Calculated properties

When NaBaHfBiO₆ (F4̄3m) (-2.25% uniaxial strain along [110]) is calculated with PBE (remark: doubtful), the average electron effective mass is 0.35 m0.

When niobium monoarsenide (I4₁md) (+3% biaxial strain in the (100) plane) is calculated with r2SCAN, the computed energy gap is 0.00 eV. When unstrained NbAs (I41md) is measured, the band gap is 0 eV (a metal, no gap).

We ran EAM (force field) on Ti₃MoAl₈ (Imm2) (-3% biaxial strain in the (001) plane) and found that its average volume per atom is 16.8 A^3/atom.

We ran TPSS on MgCd₂ZnO₄ (Amm2) (-3.6% biaxial strain in the (001) plane) and found that its computed energy gap is 0.40 eV.

We ran HSE06@PBE on Mg₄H₇F (Amm2) and found that its computed minimum direct band gap is 5.970 eV.

When δ-tungsten mononitride (P6̄m2) (-1.5% uniaxial strain along [11-20]) is calculated with PBEsol, the density of electronic states g(E) within roughly 0.2 eV on either side of the Fermi level is 0.494 states/eV per atom, the Fermi velocity averaged over the Fermi surface is 7.327 10⁵ m/s, the E(ε) − E(0) is 4.015 meV/atom and the stress along the uniaxial loading direction (positive for tension) is -8.593 GPa.

We ran PBEsol on InGaAlP₃ (P3m1) and found that its average volume per atom is 21.9 A^3/atom.

We ran PBEsol on LaYAu₂Bi₄ (P4mm) (+2% uniaxial strain along [100]) and found that its average volume per atom is 26.2 A^3/atom.

When rocksalt titanium(IV) carbide (Fm3̄m) (+0.75% biaxial strain in the (001) plane) is calculated with PET-OMat-S (machine-learned potential) (remark: without LO-TO splitting), the highest-frequency Γ mode without LO–TO splitting is 473 cm^-1.

When CdHg4S5 (I-4m2) (+4.5% uniaxial strain along [110]) is calculated with PET-OMat-S (machine-learned potential), the E(ε) − E(0) is 4.688 meV/atom and the stress along the uniaxial loading direction (positive for tension) is 1.251 GPa.

We ran PET-MAD-S 1.6+D3(BJ) (machine-learned potential) on ZrPtSe₄ (P2/c) (+1% biaxial strain in the (100) plane) and found that its average volume per atom is 23.7 A^3/atom.

We ran r2SCAN on Na₄Cr₅O₁₂ (P3̄) and found that its highest spin moment of any atom is 2.410 μ_B.